compound  symmetry  system  theory  remark  result  measured
zinc-blende cadmium selenide(110) surface  -  8.8 Å slab  PBE+D3(BJ)  -  E_vac − E_VBM 5.74 eV  CdSe (phase not stated): ionisation energy 6.62 eV (single crystal, (110) face, 1x1 surface)
LaNiSi2(001) surface  Cmcm, no. 63  8.2 Å slab  GGA-PBE  -  E_surf 1.27 J m⁻²  -
Co2MoSi2V(100) surface  Pmn2_1, no. 31  3.5 Å slab  GGA-PBEsol  -  average nearest-neighbor distance 2.324 Å; geometric slab thickness excluding atomic radii 2.507 Å; shortest nearest-neighbor distance 2.310 Å  -
AsGa2P(11-20) surface  P3m1, no. 156  5.9 Å slab  LDA+SOC  -  electron affinity 4.82 eV  -
ClCsITl(110) surface  P4mm, no. 99  13.7 Å slab  HSE06@PBE  -  theoretical direct gap E_g,dir 3.560 eV  -
AlNaSi  P4/nmm, no. 129  +0.75% biaxial strain in the (001) plane  GGA-PBEsol  -  a-axis length 4.133 Å; c lattice constant 7.272 Å  unstrained AlNaSi (anti-PbFCl type, tetragonal, P4/nmm): a = 4.122, c = 7.363 Å (XRD)
CsHgI6PdRb  I-4m2, no. 119  -  GGA-PBE  doubtful: the cell and its end members may not have kept one structure  alloy formation enthalpy from the I4/mmm parent compounds Cs2PdHgI6 and Rb2PdHgI6 0.282 meV atom⁻¹  -
zirconium ditelluride  P-3m1, no. 164  atomically thin sheet, 1L  LDA  -  DOS near E_F (about ±0.2 eV) 0.345 states/eV per atom  -
Ca3S2Se(11-20) surface  P-6m2, no. 187  8.0 Å slab  GGA-PBEsol  -  E_surf 0.83 J m⁻²  -
cobalt  Fm-3m, no. 225  substitutional Ag impurity (Ag_{Co}), 1 out of 27  GGA-PBE  -  a-axis length 3.544 Å; doped-site bond distance d_avg, averaged over the 12 nearest neighbours 2.577 Å; per-atom volume change ΔV/V_0 2.192 %  -
HgZnSeTe  P3m1  (11-20) surface, 4.3 Å film  vdW-DF-cx  -  electron affinity 3.81 eV  -
C2GeSi  P-4m2, no. 115  As dopant on a C site (As_{C}) (next to 4 Si), 1 out of 16  r²SCAN  -  a-axis length 3.208 Å; c lattice constant 9.035 Å; doped-site bond distance d_avg, averaged over the 4 nearest neighbours 2.239 Å; per-atom volume change ΔV/V_0 4.626 %  -